DFT results

Calculations on L21 AlPd$_2$Sc with DFT (PBEsol) yield a bulk modulus of 146 GPa.
As measured, unstrained SiO2 (P3121) has a volume of 12.56 Å³/atom (diffraction). With DFT-LDA, we obtain for β-cristobalite SiO$_2$ (space group I$\bar{4}$2d, #122) ((001)-plane biaxial strain: -1%) a volume of 12.9 Å³ per atom.
Measurements on unstrained ScAs (Fm-3m) find a resistivity of 219 μΩ cm (powder, 300 K, four-lead). With r2SCAN meta-GGA, we obtain for NaCl-type ScAs ((001) in-plane biaxial strain of +2.4%, no out-of-plane cell relaxation) a phonon-limited resistivity at 300 K of 23.1 μΩ cm.
With PW91, we obtain for CaPt5 (space group P6/mmm) a density of states within about 0.2 eV of the Fermi level of 0.609 states/eV per atom.